Simulation summary

orthorhombic SrLaNaSSe2 (space group Cmcm, orthorhombic)
functional: r²SCAN+D3(BJ)-ATM
volume per atom: 27.1 Å³/atom

NbTiSi (space group I4/mmm)
functional: HSE
volume per atom: 15.6 Å³/atom

trigonal CsKSbH (space group P3m1, trigonal)
functional: GGA-PBEsol
volume per atom: 35.4 Å³/atom

monoclinic In3Al2SbSe6 (space group C2/m, monoclinic)
functional: PET-MAD-S 1.6 (machine-learned potential)
volume per atom: 24.9 Å³/atom

Zr2VN3 (space group Immm)
functional: r²SCAN
volume per atom: 11.3 Å³/atom

tetragonal Hf-Rh-Ni compound HfRh2Ni (space group P4/mmm, tetragonal)
functional: SevenNet-l3i5 (machine-learned potential)
volume per atom: 14.8 Å³/atom

GeSi2 (space group Imma), -0.5% uniaxial strain along [010]
functional: Tersoff (force field)
volume per atom: 20.8 Å³/atom

orthorhombic Nb-Mo-W compound Nb6MoW5 (space group Imm2, orthorhombic)
functional: HSE
volume per atom: 16.6 Å³/atom

Cd3Hg2Se5 (space group R3m), +0.5% biaxial strain in the (10-10) plane
functional: Stillinger-Weber (force field)
volume per atom: 28.0 Å³/atom

trigonal La2CCl2 (space group P-3m1, trigonal)
functional: HSE06+D3(BJ)
volume per atom: 24.9 Å³/atom

trigonal AlBN2 (space group P3m1, trigonal), at 4 GPa
functional: TM
volume per atom: 8.1 Å³/atom

rhombohedral hafnium platinum selenide (Hf2PtSe6) (space group R-3, rhombohedral)
functional: rVV10
volume per atom: 24.9 Å³/atom

B4AlP3As2 (space group R3m)
functional: PET-MAD-S 1.6 (machine-learned potential)
volume per atom: 14.0 Å³/atom

Zr6PtSb2 (space group P-62m)
functional: OFR2
volume per atom: 21.6 Å³/atom

trigonal lithium iridium oxide (LiIrO2) (space group P-3m1, trigonal)
functional: GGA-PBEsol
volume per atom: 10.3 Å³/atom

rock-salt ScN (space group Fm-3m, cubic)
functional: HSE
volume per atom: 11.3 Å³/atom
experiment: volume = 11.39 Å³/atom (diffraction)

CuIn3Sb2Te2 (space group P-4m2), -3% uniaxial strain along [100]
functional: GGA-PBEsol
volume per atom: 31.7 Å³/atom

rhombohedral In4GaAs3Sb2 (space group R3m, rhombohedral), at 1.5 GPa
functional: HSE12s
volume per atom: 29.1 Å³/atom

cubic Fe-Au compound FeAu7 (space group Fm-3m, cubic)
functional: r²SCAN+rVV10
remark: not the ground state
volume per atom: 16.8 Å³/atom

orthorhombic Mg2Cu2AsP (space group Imma, orthorhombic)
functional: rMS-RPBEl
volume per atom: 15.9 Å³/atom

SeOF2 (space group Pca21)
functional: HSE06+D3(BJ)
volume per atom: 16.1 Å³/atom
experiment: volume = 16.44 Å³/atom (diffraction)

tetragonal Mn-Pt-Cu compound MnPtCu2 (space group I4/mmm, tetragonal)
functional: GGA-PBEsol
volume per atom: 12.8 Å³/atom

L10 PdCu (space group P4/mmm, tetragonal)
functional: PET-OMAD-S (machine-learned potential)
volume per atom: 13.0 Å³/atom
experiment: PdCu (Pm-3m): volume = 13.34 Å³/atom (diffraction)

ZnGaAlSeTe3 (space group P1)
functional: r²SCAN+SOC
volume per atom: 29.3 Å³/atom

trigonal rubidium lithium zirconium fluoride (RbLiZrF6) (space group P312, trigonal)
functional: HSE
volume per atom: 17.6 Å³/atom

orthorhombic AuHS (space group Aem2, orthorhombic)
functional: PET-OMat-S+D3(BJ) (machine-learned potential)
volume per atom: 17.6 Å³/atom

monoclinic sodium actinium yttrium sulfide (Na2AcYS4) (space group P2/m, monoclinic)
functional: HSE
volume per atom: 25.1 Å³/atom

orthorhombic K4IBrCl2F4 (space group Amm2, orthorhombic)
functional: GGA-PBEsol
volume per atom: 23.7 Å³/atom

tetragonal Ti-Ir-Ru-Al compound TiIrRuAl6 (space group P4mm, tetragonal)
functional: MS-PBEl
volume per atom: 17.9 Å³/atom

trigonal LaInCN2O2 (space group P3m1, trigonal)
functional: r²SCAN
volume per atom: 14.6 Å³/atom

rhombohedral Pb7S3Se4 (space group R3m, rhombohedral)
functional: HSE
volume per atom: 28.2 Å³/atom

orthorhombic Mn-Co compound MnCo (space group Pmma, orthorhombic), at 4 GPa
functional: HSE
volume per atom: 9.7 Å³/atom